Computed values

crystal & space group & case & lab value & method & remark & result \\
\hline
normal spinel MgAl$_{2}$O$_{4}$ & - & - & - & hybrid DFT (HSE06) & - & computed lowest direct bandgap 7.197 eV \\
cubic CuAg$_{3}$ & Pm$\bar{3}$m & - & - & EAM (force field) & without LO-TO splitting & highest optical phonon frequency at Γ 187 cm⁻¹ \\
tetragonal ZrNbCO & P4/mmm & - & - & SCAN+rVV10 & - & D(E) averaged from about 0.2 eV below to about 0.2 eV above E$_{F}$ 0.371 states/eV per atom; average electron speed at the Fermi level 7.768 10⁵ m/s \\
monoclinic Rb$_{2}$KInI$_{4}$ & P2/m & - & - & DFT-PBEsol & without LO-TO splitting & highest optical phonon frequency at Γ 110 cm⁻¹ \\
monoclinic Sb$_{4}$S$_{5}$ & P2$_{1}$ & at p = 3 GPa & - & r2SCAN+D3(BJ) & without LO-TO splitting & highest optical phonon frequency at Γ 364 cm⁻¹ \\
Sr2Al2O5 & C2/m & - & - & PET-OMat-S (machine-learned potential) & - & compression modulus 108 GPa \\
rhombohedral GeBiSe$_{3}$ & R$\bar{3}$ & with the lattice vectors of SiBiSe$_{3}$ & - & HSE06+D3(BJ) & - & computed band gap 0.74 eV \\
brownmillerite Ca$_{2}$Al$_{2}$O$_{5}$ & - & - & - & MS1 & - & volume per atom 11.5 A^3/atom \\
CuBO2 & C2/c & - & - & rVV10 & - & volume per atom 11.1 A^3/atom \\
tetragonal CdAs$_{2}$ & P4$_{3}$2$_{1}$2 & - & CdAs2 (I4122): band gap 0.99 eV (300 K, optical absorption) & hybrid DFT (HSE06) & - & computed band gap 1.47 eV \\
monoclinic Ba$_{4}$CuPdO$_{6}$ & C2/m & - & - & DFT-PBEsol & - & compression modulus 95 GPa \\
TaZrC2 & Pmmn & - & - & DFT (r2SCAN) & - & ΔH$_{f}$ -0.94 eV per atom \\